Task: estimate the ωB97M-V//ωB97X-D3(BJ) result for the gas-phase dissociation Ge(OH)(OiPr)⁻ → Ge(OiPr)⁻ + OH (remark: not checked against measurements).
Answer: energy of dissociation at 0 K 4.02 eV

Q: What does HSE06 ΔSCF on r²SCAN+rVV10 geometries give for an I atom (bonded to Al of the surface) of reacted TiI4 (split into I3Ti (on Al and O) and I (on Al)) on bare α-Al2O3(0001) (coverage 0.73 per nm²) (remark: not checked against measurements; other products may be lower)?
A: The core-level I 3d5/2 binding-energy shift (relative to I bonded to Ti in gaseous titanium tetraiodide) is -2.64 eV.

Q: What does r²SCAN+rVV10 give for a rearranged form of amorphous HfO2 with F, after adsorbing 1.7 HF per nm² (1.20 nm² cell) (remark: a rebuilt layer, which a real surface needn't reach; one patch of a glass that a learned potential made)?
A: The broken back-bond count per simulation cell is 9.

Q: What does RPBE//r²SCAN+rVV10 give for the reaction Al (second layer) + Ge (top layer) → Al (top layer) + Ge (second layer) (direct exchange between the top two layers; the two bonded atoms swap places directly, with no adatom or vacancy to help) on clean Ge(001)-(2×1) (cell cross-section 2.56 nm² parallel to the surface) (remark: not checked against measurements)?
A: The reaction energy, E(products) − E(reactants) is -0.33 eV.

Q: What does HSE06 (partly with r²SCAN force constants) + T-matrix and Boltzmann transport give for substitutional chlorine on the nitrogen site (Cl_N) in c-BN (defect charge +1, spin moment 1 μB, 1×10²⁰ defects per cm³, phonon-electron scattering not included) (remark: the same calculation in r2SCAN missed its lab check on dopants that give free carriers; the defect's scattering is probably a little low; leaves out scattering by the defect's spin or reorientation)?
A: The κph at 300 K for a 20 nm phonon-boundary scattering length is 55.4 W/m·K, the κph at 300 K for a 100 nm phonon-boundary scattering length is 132 W/m·K and the κph at 300 K for a 1000 nm phonon-boundary scattering length is 251 W/m·K.

Task: estimate the r2SCAN result for amorphous gallium zinc oxide (2:1 Ga:Zn) with one O replaced by N (site: O, original bonds: O–Ga 1.82 Å, O–Ga 1.84 Å, O–Zn 1.95 Å) (remark: a learned potential made the glass; not checked against measurements, and a related check on crystals missed; a single hole may be bound too weakly; one site in one model).
Answer: transition level ε(0/+1) measured down from the CBM 1.39 eV, transition level ε(-1/0) measured down from the CBM 0.69 eV, transition level ε(0/+1) measured from the VBM 0.65 eV and transition level ε(-1/0) measured from the VBM 1.35 eV

Task: estimate the scalar-relativistic ωB97M-V result for an isolated pair of neutral B and Zn atoms (lowest electronic state found, relative to the separate atoms) (remark: not checked against measurements).
Answer: pair interaction energy at an interatomic distance of 0.35 Å 852.9 eV, pair interaction energy at an interatomic distance of 0.4 Å 616.8 eV, pair interaction energy at an interatomic distance of 0.45 Å 452.7 eV, pair interaction energy at an interatomic distance of 0.5 Å 332.9 eV, pair interaction energy at an interatomic distance of 0.6 Å 180.8 eV and pair interaction energy at an interatomic distance of 0.7 Å 103.0 eV

Q: What does r²SCAN+rVV10 give for a single Cu adatom at an A step (with a square microfacet), with Ru in every second site of its edge, of Cu(111) (remark: this method missed its lab check on metal adatoms; the added element's arrangement is assumed)?
A: The Ead at the lower side of the step edge (isolated-atom reference, negative = stable) is -3.981 eV.

Task: estimate the HSE06 + transition-state theory with a kT/h prefactor result for V_O near the Si4O5N2/Si(001) interface (0.3 Å into the amorphous Si4O5N2 from interface 1, total charge 0, reaction: Si-Si + H2 → Si-H + H-Si) (remark: one path at one site in one model; not checked against measurements).
Answer: decadic logarithm of the forward rate constant in 1/s, corrected for zero-point energy, at 125 °C -5.1, decadic logarithm of the forward rate constant in 1/s, corrected for zero-point energy, at 400 °C 2.5, base-10 logarithm of the reverse rate constant (s⁻¹) including zero-point energy at 125 °C -14.8 and base-10 logarithm of the reverse rate constant (s⁻¹) including zero-point energy at 400 °C -3.2

Q: What does scalar-relativistic r²SCAN give for the helium–osmium neutral-atom pair in isolation (ΔE = E_pair − ΣE_atom, lowest electronic state identified) (remark: not checked against measurements; lacks spin-orbit coupling, which matters here)?
A: The pair interaction energy at an interatomic distance of 0.6 Å is 141.3 eV, the pair interaction energy at an interatomic distance of 0.7 Å is 81.94 eV, the pair interaction energy at an interatomic distance of 0.8 Å is 48.79 eV, the pair interaction energy at an interatomic distance of 0.9 Å is 29.31 eV, the pair interaction energy at an interatomic distance of 1 Å is 17.59 eV and the pair interaction energy at an interatomic distance of 1.1 Å is 10.53 eV.

Task: estimate the PBEsol + Boltzmann transport result for tetragonal HfNi2Si2 in I4/mmm, no. 139 (remark: the same calculation in r2SCAN missed its lab check).
Answer: ρph along the a axis at 673 K 36.5 uOhm cm, c-axis phonon-limited resistivity at 673 K 20.3 uOhm cm and orientationally averaged phonon-limited resistivity at 673 K 28.8 uOhm cm

Task: estimate the r²SCAN+rVV10 result for paired Y_Hf and V_O at the 180° DW on (010) in o-Hf0.5Zr0.5O2 (Pca2_1) (polar layers in register with no change of tetragonal pattern, alternating cation planes normal to c, complex with q = +1 at (0, 0, 0) and (-0.25, -0.25, -0.25) referred to the non-polar parent cell, O site in 3-fold coordination, domain boundary area of 53 Å² per complex, boundary moving while oxygen ions remain in their cation tetrahedra) (remark: not checked against measurements).
Answer: barrier to domain-wall motion in the defect-free reference, same wall area 0.141 eV

Measurements on Mg2Ni3Si (R-3m) find a = 5.004, c = 11.089 Å.
Q: What does PBEsol give for Mg2Ni3Si in R-3m?
A: The a-axis lattice constant is 4.9417 angstrom and the lattice constant c is 10.9522 angstrom.

Q: What does LAK on r²SCAN geometries give for an O atom (bonded to 3 Ga; 2.25 Å from the defect) at interstitial H (charge +1; as a hydroxyl; nearest metals Ga at 2.3 Å, Zn at 2.5 Å, Ga at 2.5 Å, Ga at 2.5 Å and Zn at 2.8 Å) in In-Ga-Zn oxide (amorphous, 1:4:1 metal atomic ratio) (remark: such values missed their lab check; a learned potential made the glass)?
A: The ¹⁷O quadrupole coupling constant (C_Q) is 3.72 MHz.

Q: What does r2SCAN give for Ru dissolved interstitially in a-Si:H with 10% H (average of the lowest-energy sites of the cells) (remark: not checked against measurements; a learned potential made the glass; an electronic state is unsure; charge or spin leaves the guest in some cells)?
A: The transition level ε(0/+1) measured from the VBM is 0.06 eV.

Q: What does ωB97X-D3(BJ) give for gaseous Ti(SiHCl2)Cl3?
A: The electric dipole moment is 1.23 D.

Q: What does transition-state theory on HSE06-D3(BJ)//r²SCAN+rVV10 give for the reaction O-H* + Ru(EtCp)2 → O-Ru(EtCp)* + EtCpH (Ru(EtCp)2 = bis(ethylcyclopentadienyl)ruthenium) at a full inhibitor layer of butylphosphonic acid (bound by BuPO3H2 + OH* → PC4H10O3* + H2O; 4.7 per nm²), less one molecule per cell, on amorphous Ta2O5 with 4.7×10¹⁴ OH/cm² (A = 1.27 nm², P = 10 Pa) (remark: not checked against measurements; from a constrained structure, not a true saddle; one patch of a glass that a learned potential made; the reference layer relaxed to a lower form; the slab has a lower form; with estimated vibrations)?
A: The log10 of the surface reaction rate constant relative to the adsorbed state, k in s⁻¹, T = 250 °C is -18.9.

Q: What does transition-state theory on rev-vdW-DF2//r²SCAN+rVV10 give for bis(ethylbenzene)molybdenum adsorbed on amorphous SiO2 with 4.1×10¹⁴ OH/cm² (cell footprint 1.45 nm²) (remark: not checked against measurements; one patch of a glass that a learned potential made; the slab has a lower form)?
A: The Arrhenius activation energy for molecular desorption (250 °C) is 0.93 eV, the decadic logarithm of the molecular desorption rate constant in s⁻¹ at 150 °C is 7.4, the decadic logarithm of the molecular desorption rate constant in s⁻¹ at 250 °C is 9.5, the decadic logarithm of the molecular desorption rate constant in s⁻¹ at 350 °C is 10.9 and the decadic logarithm of the molecular desorption rate constant in s⁻¹ at 450 °C is 11.9.

Task: estimate the PBEsol result for perovskite SrTiO3:Al,Nb (1 Al_Ti + 1 Nb_Ti per 4 f.u.) (lowest-energy config. found, stress = 0, SG P4/m, pseudocubic a ≤ b ≤ c) (remark: the same calculation in PBEsol on the r2SCAN+rVV10 structure missed its lab check).
Answer: aa component of the electronic dielectric tensor 5.48, optical dielectric constant along the b axis 5.48 and electronic (ion-clamped) permittivity along c 5.56

Q: What does CCSD(T)//ωB97X-D3(BJ) give for gaseous ZrF4 (name: zirconium tetrafluoride) (remark: not checked against measurements)?
A: The adiabatic IP is 14.13 eV, the adiabatic electron affinity is 0.55 eV and the vertical detachment energy of the anion is 1.84 eV.

Q: What does PBE0-D3(BJ)//ωB97X-D3(BJ) give for the gas-phase dissociative electron attachment e⁻ + ReO3Me → ReO2Me⁻ + O (remark: not checked against measurements)?
A: The minimum energy thermochemically required for the reaction at 0 K is 4.46 eV.

Task: estimate the binary-encounter-Bethe (BEB) theory on Hartree-Fock orbitals with an ωB97M-V threshold result for gaseous Ta(OH) (name: hydroxotantalum) (remark: not checked against measurements; Hartree-Fock's electronic state may differ from DFT's).
Answer: peak value of the total electron ionisation cross-section Q_ion 7.76 Å² and peak position of the electron-impact ionization cross section 60 eV

Q: What does r2SCAN give for an O atom (neighbours In at 2.08 Å (which has 5 O), In at 2.11 Å (5 O), In at 2.27 Å (6 O), In at 2.27 Å (5 O)) in amorphous In-Zn-O with In:Zn = 5:1 (melt-quench model no. 2, without defects) (remark: not checked against measurements; a learned potential made the glass)?
A: The initial-state oxygen 1s core-electron binding energy minus its mean value in the film without defects is 0.44 eV.

Task: estimate the scalar-relativistic ωB97M-V result for the gallium–lutetium neutral-atom pair in isolation (head-on approach along the lowest potential curve found, at the stated c.m. energy) (remark: not checked against measurements).
Answer: r_min at 1 eV 2.086 angstrom, r_min at 3 eV 1.940 angstrom, r_min at 10 eV 1.677 angstrom, r_min at 30 eV 1.397 angstrom, r_min at 100 eV 1.113 angstrom and r_min at 300 eV 0.875 angstrom

Q: What does r²SCAN+rVV10 give for PCl3 adsorbed on bare C54-TiSi2(001) (coverage 0.64 per nm², intact) (remark: the thin slab distorts; the surface is metastable, as it has a lower form; at best metastable, as a reacted form is lower in r2SCAN+rVV10)?
A: The q_ads (Bader, net) is -0.41 e and the change in surface work function due to the adsorbate is 0.34 eV.

Q: What does r2SCAN give for substitutional beryllium on the silicon site (Be_Si) in 4H-SiC in P6_3mc, no. 186 (most favourable atomic arrangement for each defect charge) (remark: the spin is unsure; not checked against measurements)?
A: The defect relaxation volume for q = 0 is -0.9 Å3, the formation energy sensitivity to equibiaxial tensile strain in the (001) plane for the defect with charge 0, ∂E_form/∂ε is 78 meV/%, the lowest slope of formation energy vs. tensile strain among defect orientations, uniaxial stress along [100], charge 0 is 31 meV/% and the maximum ∂E_form/∂ε over orientations, uniaxial tension along [100] with lateral relaxation, charge state 0 is 31 meV/%.

Task: estimate the r²SCAN+rVV10 result for the reaction Mo(cht)(CO)3 → Mo(cht)(CO)2* + CO (Mo(cht)(CO)3 = tricarbonyl(cycloheptatriene)molybdenum) on AlN(0001), with NH2 on three in four of the top Al atoms and NH3 on the rest (1.00 nm² cell) (remark: not checked against measurements; the polar slab has an unscreened field).
Answer: reaction energy from the separated reactants to the adsorbed products 0.60 eV, ΔE, separated reactants → separated products 0.81 eV and gaseous product desorption energy 0.21 eV

Q: What does DD-r²SCAN give for substitutional selenium on the nitrogen site (Se_N) in beta-Si3N4 (at the N site with 3 Si neighbors (average distance 1.73 Å), spin moment 1 μB in the +2 charge state and 0 μB in the +1 charge state, with the +1 charge state in a metastable structure) (remark: such values missed their lab check)?
A: The Franck–Condon shift dFC in charge state +2, from the geometry of charge state +1 is 0.75 eV, the Huang–Rhys factor in charge state +2, starting from the geometry of charge state +1 is 11, the 1D effective phonon energy ħΩ, charge +2, +2/+1 CCD is 56 meV, the Franck–Condon shift dFC in charge state +1, from the geometry of charge state +2 is 0.87 eV, the Huang–Rhys factor in charge state +1, starting from the geometry of charge state +2 is 13 and the 1D effective phonon energy ħΩ, charge +1, +2/+1 CCD is 61 meV.

Task: estimate the r²SCAN-D4//ωB97X-D3(BJ) result for the fragmentation of an isolated In(OAc)2 molecule into In(OAc)⁻ and OAc upon electron attachment (remark: not checked against measurements).
Answer: minimum energy thermochemically required for the reaction at 0 K 1.69 eV

Task: estimate the r2SCAN result for Ga on Zn's site next to interstitial O in InGaZnO4 in P2/m (Ga and Zn ordered in rows, charge -1, C1 symmetry, further mode above the host's phonon bands: the only one, largest on an O with 2 Ga and 1 Zn as neighbours) (remark: further local modes may be missing).
Answer: harmonic vibrational frequency 848 cm⁻¹

Task: estimate the rev-vdW-DF2 with HSE06 band edges result for an oxygen substitutional (O_Ge) in Ge (μi = μi(pure element) for every species) (remark: an unsure finite-size correction; not checked against measurements).
Answer: defect formation energy at mid-gap -0.44 eV and ground-state defect charge for EF − EV = Eg/2 -1 e

Task: estimate the CCSD(T)//ωB97X-D3(BJ) result for the gas-phase electron–ReO2Cl2 collision process yielding the ReO2Cl⁺ fragment ion, a neutral Cl atom and 2 free electrons (remark: not checked against measurements; some of this molecule's thresholds have a large triples correction).
Answer: minimum energy thermochemically required for the reaction at 0 K 12.88 eV